Computed values

Ta2Nb3TiC6 (space group P3m1)
functional: MACE-MPA-0 (machine-learned potential)
remark: without LO-TO splitting
ω_max(Γ): 687 cm^-1

TaNbC2 (space group R3m)
functional: PBEsol+DMFT
long-time d-shell moment in the paramagnet (maximum over sites): 0.060 μ_B
largest instantaneous d-shell moment m_inst: 1.659 μ_B
quasiparticle mass renormalization: 1.035

HgZnSe2 (space group P63mc)
functional: HISS
computed band-gap energy: 1.09 eV

Cu2MoBr6 (space group R-3)
functional: rVV10
atomic volume: 26.1 Å³ per atom

In4Te3S (space group Pm)
functional: DFT (PBEsol)
isotropic shear modulus μ (Hill approximation): 17.41 GPa
Hill-averaged Young's modulus: 43.80 GPa
ω_max(Γ) of the simulation cell: 262.3 cm^-1
mixing enthalpy with respect to Pnnm InS and Pnnm InTe: 23.85 meV per atom
Poisson's ratio (Hill): 0.258
isotropic aggregate V_P: 2.903 km/s

Cs3Au2Br (space group P4/mmm)
functional: MACE-MPA-0 (machine-learned potential)
remark: without LO-TO splitting
ω_max(Γ): 73 cm^-1

HgCd2STe2 (space group Cm)
functional: hybrid DFT (HSE06)
computed band-gap energy: 0.90 eV

K2VBr3F (space group Immm), constrained to the K2VCl3F lattice
functional: MS1
total magnetic moment per atom: 0.43 μB per atom

CdMgS2 (space group Pmn21), +2.4% uniaxial strain along [001], other dimensions held
functional: r2SCAN+D3(BJ)-ATM
frequency of the lowest Γ-point optical mode (negative values denote imaginary frequencies): 50.07 cm^-1
orientationally averaged electronic relative permittivity ε_r,∞: 4.516
long-wavelength refractive index n_∞ averaged over polarisation directions: 2.125

Sr2Se3 (space group I41md), under 3 GPa
functional: DFT (PBEsol)
frequency of the lowest Γ-point optical mode (negative values denote imaginary frequencies): 28.24 cm^-1

α-tungsten, +0.5% [111] uniaxial strain
functional: r2SCAN+rVV10
atomic volume: 15.7 Å³ per atom
experiment: unstrained W (Im-3m): volume 15.85 Å³/atom (298 K, diffraction)

PdNiSn4 (space group P4/mmm), under 2 GPa
functional: DFT (LDA)
atomic volume: 20.3 Å³ per atom

SrAuCuSi2 (space group I-4m2), +1.6% [001] uniaxial strain
functional: DFT (r2SCAN)
frequency of the lowest Γ-point optical mode (negative values denote imaginary frequencies): 73.91 cm^-1

AgCu2Al4 (space group Cmmm)
functional: PET-OMat-S (machine-learned potential)
atomic volume: 15.6 Å³ per atom

AsOF (space group Pna21), +1% [001] uniaxial strain
functional: HSE06+D3(BJ)
atomic volume: 17.2 Å³ per atom

Hf2SnSSe5 (space group P3m1), +1.6% uniaxial strain along [11-20]
functional: r2SCAN+D3(BJ)
strain averaged over the two transverse directions: -0.337 %